{"compound": "RbLiZnS2", "space_group": "C2/c", "method": "HSE06", "theoretical band gap E_g [eV]": 3.8}
{"compound": "Cd4ZnS4Se", "space_group": "R3m, rhombohedral", "method": "r2SCAN", "cell parameter a [Å]": 4.122, "c-axis lattice parameter [Å]": 50.63, "density [g cm⁻³]": 4.828, "⟨d_NN⟩ [Å]": 2.492, "smallest first-neighbour distance of zinc [Å]": 2.328, "longest center-to-vertex distance in the Zn coordination polyhedron [Å]": 2.499}
{"compound": "chalcopyrite CdSnAs2", "space_group": "I-42d", "method": "HSE06", "theoretical band gap E_g [eV]": 0.3, "measured": "band gap = 0.26 eV (chalcopyrite, 0 K)"}
{"compound": "InGa5ScP7", "space_group": "R3m, rhombohedral", "method": "r2SCAN", "formation energy [eV atom⁻¹]": -0.6}
{"compound": "HfCr2", "space_group": "Fd-3m, cubic", "method": "HISS", "electronic density of states near the Fermi level (within about 0.2 eV) [states/eV per atom]": 0.351}
{"compound": "Si2C3", "space_group": "C2/m, monoclinic", "method": "MACE-MPA-0 (machine-learned potential)", "remark": "doubtful: it relaxed to a cell whose proportions differ from the given one's by over 8%", "average volume per atom [Å3/atom]": 10}
{"compound": "IrPt", "space_group": "R-3m", "method": "PBEsol", "electronic density of states near the Fermi level (within about 0.2 eV) [states/eV per atom]": 1.313, "average electron speed at the Fermi level [10⁵ m/s]": 4.921, "unscreened plasma energy averaged over polarisation directions [eV]": 8.540, "Drude plasma frequency for light polarized in the basal plane [eV]": 8.315, "Drude plasma energy ħω_p along the c axis [eV]": 8.973, "product of resistivity and electron mean free path, averaged over directions [10⁻¹⁶ Ω m²]": 4.192}
{"compound": "K2TeBr4I2", "space_group": "I4/m, tetragonal", "method": "mTASK", "m_e* [m_e]": 0.88}
{"compound": "chalcopyrite CuInTe2", "method": "PBE0-1/3", "theoretical band gap E_g [eV]": 2.1, "measured": "band gap = 0.95 eV"}
{"compound": "Ge5Si2C", "space_group": "Cmm2, orthorhombic", "method": "r2SCAN", "lowest optical-branch frequency at the BZ center (negative for an imaginary mode) [cm^-1]": 96.40}
{"compound": "Tl2CdZnF6", "space_group": "P4/mmm", "method": "PBEsol", "formation energy [eV atom⁻¹]": -2.0}
{"compound": "Ru3Rh2Al5", "space_group": "P2/m", "method": "AM05", "electronic density of states near the Fermi level (within about 0.2 eV) [states/eV per atom]": 0.555}
{"compound": "Mg2Cu6B", "space_group": "Fm-3m, cubic", "method": "HSE06", "B_0 [GPa]": 103}
{"compound": "Be2HgZnSe4", "space_group": "Cm, monoclinic", "system": "[100]–[010] shear strain: +5.4%", "method": "r2SCAN", "lowest optical-branch frequency at the BZ center (negative for an imaginary mode) [cm^-1]": 28.99, "direction-averaged optical dielectric constant": 6.874, "zero-frequency electronic refractive index (directional average)": 2.622}
{"compound": "LiCaZrAu", "space_group": "F-43m, cubic", "method": "PET-MAD-S 1.6 (machine-learned potential)", "lowest optical-branch frequency at the BZ center (negative for an imaginary mode) [cm^-1]": 86.67}
{"compound": "Sn3Si5", "space_group": "I-42m", "method": "GFN1-xTB (tight binding)", "average volume per atom [Å3/atom]": 26}
{"compound": "Au4Li", "space_group": "I4/mmm", "method": "PBEsol", "product of resistivity and electron mean free path along the c direction [10⁻¹⁶ Ω m²]": 14.66}
{"compound": "CrSi2", "space_group": "Fddd", "system": "+2% biaxial strain in the (001) plane", "method": "PBEsol", "average volume per atom [Å3/atom]": 12, "measured": "unstrained CrSi2 (P6422): volume = 12.02 Å³/atom (diffraction)"}
{"compound": "TaNiSi", "space_group": "C2/m, monoclinic", "method": "LDA", "remark": "doubtful: it includes the strain energy of another functional's geometry", "formation energy [eV atom⁻¹]": -0.7}
{"compound": "CdZrO3", "space_group": "Pnma, orthorhombic", "method": "optB88-vdW", "remark": "doubtful", "hole effective mass (harmonic mean over directions) [m_e]": 4.756}
{"compound": "2H-Ag", "system": "[0001]–[11-20] shear strain: +6.75%", "method": "PET-OMat-S (machine-learned potential)", "lowest optical-branch frequency at the BZ center (negative for an imaginary mode) [cm^-1]": 56.03}
{"compound": "Zr5NbC2N4", "space_group": "P-6m2, hexagonal", "method": "PET-OMAD-S (machine-learned potential)", "elastic tensor component C44 [GPa]": 123.0, "ν_VRH": 0.241, "longitudinal acoustic velocity (polycrystalline average) [km s⁻¹]": 7.500, "polycrystalline shear wave velocity [km s⁻¹]": 4.381, "elastic Debye temperature θ_D [K]": 635.1}
{"compound": "In2PSb", "space_group": "R3m", "method": "LDA", "B_0 [GPa]": 55}
{"compound": "WSTe", "space_group": "R3m, rhombohedral", "system": "(0001) in-plane biaxial strain of +2%", "method": "rVV10", "remark": "doubtful: the gap is so narrow that the bands may be crossed or inverted", "theoretical minimum direct band gap [eV]": 1.253}
{"compound": "InAlP2", "space_group": "I-42d, tetragonal", "method": "HISS+SOC", "average volume per atom [Å3/atom]": 23}
{"compound": "TaPO5", "space_group": "P4/nmm", "method": "PBEsol", "ε_s": 13}
{"compound": "Zr2MoS6", "space_group": "C2/m, monoclinic", "method": "r2SCAN+rVV10", "density [g cm⁻³]": 4.029, "cell parameter a [Å]": 13.11, "b [Å]": 3.629, "c-axis lattice parameter [Å]": 8.460, "lattice angle β of the conventional cell [deg]": 105.4}
{"compound": "NaScTe2", "space_group": "R-3m", "method": "r2SCAN", "average volume per atom [Å3/atom]": 29}
{"compound": "NbMo2Si6", "space_group": "C222, orthorhombic", "method": "sX-LDA", "theoretical band gap E_g [eV]": 0.0}
{"compound": "cubic antiperovskite Sr3GeO", "space_group": "Pm-3m", "system": "on the lattice of Sr3SnO", "method": "PBEsol", "remark": "without LO-TO splitting", "maximum zone-center phonon frequency (no LO-TO splitting) [cm^-1]": 247}
{"compound": "Ba2PdSe", "space_group": "R-3m", "method": "PBEsol", "elastic tensor component C13 [GPa]": 27.98, "elastic tensor component C33 [GPa]": 55.60, "elastic tensor component C44 [GPa]": 24.71, "ν_VRH": 0.288, "longitudinal acoustic velocity (polycrystalline average) [km s⁻¹]": 3.279, "polycrystalline shear wave velocity [km s⁻¹]": 1.790}
{"compound": "Cs2KNaOAt2", "space_group": "Immm, orthorhombic", "method": "HSE06", "average volume per atom [Å3/atom]": 41}